Simulation summary

formula  space group  case  theory  result  experiment
NbHf3N4  Pm-3m, no. 221  oxygen incorporated on the nitrogen sublattice (next to 6 Hf), sublattice concentration 1/16  DFT (PBEsol)  lattice parameter a 4.464 Å; mean dopant–neighbour distance over the 6 closest atoms 2.298 Å; relative variation of the volume per atom 0.039 %  -
Sr6AlGaN6  P-6  -  r2SCAN meta-GGA  lattice parameter a 7.588 Å; lattice parameter c 5.388 Å  -
ordered ZnS0.25Se0.25Te0.5  Amm2, no. 38  copper incorporated on the zinc sublattice (next to 2 Se and 2 Te), doped with 25% copper  DFT (PBE)  lattice parameter a 4.109 Å; unit-cell parameter b 8.015 Å; lattice parameter c 11.98 Å; mean dopant–neighbour distance over the 4 closest atoms 2.485 Å; relative variation of the volume per atom -3.614 %  -
B2 MgY  Pm-3m  -  r2SCAN meta-GGA  lattice parameter a 3.810 Å  a = 3.796 Å (experiment quoted from Pearson's Handbook)